r2SCAN predicts that CoMn (space group Pm$\bar{3}$m, No. 221) has a mean energy for a set of vacant lattice sites of 2.39 eV.

r2SCAN predicts that Ti$_2$Al$_3$Y$_3$O$_{12}$ (space group Ia$\bar{3}$d, No. 230) (remark: the magnetic order is undecided) has a net spin moment of 0.10 μB per atom.

r2SCAN predicts that Ta$_7$Ni$_3$O$_{20}$ (space group P$\bar{1}$, No. 2) (remark: the magnetic order is undecided) has a largest atom-resolved magnetic moment of 1.66 Bohr magnetons, a μ_0M_s of 0.07 T and an energy advantage of parallel spin alignment over the best alternative arrangement of 0.0 meV per magnetic atom.

r2SCAN gives PrCaGe$_3$ (space group Cmcm, No. 63) an E$_f$ of -0.68 eV per atom.

HSE06 predicts that Mo$_2$InNaO$_8$ (space group I$\bar{4}$, No. 82) has a calculated band gap of 3.35 eV.

r2SCAN predicts that Au$_4$Cu$_6$Pt$_8$Ru$_9$ (space group Cm, No. 8) has a D$_{calc}$ of 15.66 g/cm³, an energy above the convex hull of competing phases of 49 meV atom⁻¹, an atomization energy per atom of 5.19 eV per atom and a total density of states (TDOS) at E$_F$ of 0.49 per eV per atom.

PBEsol predicts that TmV₁₇B₃₆ (space group P6/mmm, no. 191) has a V/N of 7.8 Å3/atom.

r²SCAN+rVV10 predicts that Li2AgI3 (space group Cmc21) has a shear modulus G of 5 GPa and a tensile modulus of 13 GPa.

r2SCAN predicts that InAuHf (space group F$\bar{4}$3m, No. 216) has a calculated band gap of 0.50 eV.

r2SCAN predicts that a neutral vacant N site in Al$_{18}$AsN$_{17}$ (space group I$\bar{4}$2d, No. 122) has a vacancy-induced Δμ$_{tot}$ of 1 Bohr magnetons.

r2SCAN gives GaLuO$_3$ (space group P6$_3$cm, No. 185) a V/N of 11.9 Å3/atom.

HSE06 gives spinel cadmium aluminate (space group Fd$\bar{3}$m, No. 227) an E$_f$ of -2.54 eV per atom. Experimentally, it has a formation enthalpy of -1917 kJ/mol (298 K, Kubaschewski's thermochemical tables).

G0W0 from r²SCAN gives Sr$_5$Si$_2$N$_6$ (space group C2/c, No. 15) (start: r²SCAN) a lowest direct r2SCAN+G0W0 bandgap of 2.94 eV and a direct QP gap minus fundamental QP gap (G_0W_0 from r2SCAN) of 0.17 eV.

r2SCAN predicts that Sc7HfW11SbO48 (space group P1) has an E$_f$ of -2.73 eV per atom.

HSE06 predicts that Na$_2$Ti$_2$SbO$_{15}$P$_3$ (space group P$\bar{1}$, No. 2) has a calculated band gap of 4.57 eV.

r2SCAN gives CaMgMo6S8 (space group P1) a band gap temperature coefficient near 300 K at fixed lattice (r2SCAN phonons) of -0.402 meV/K.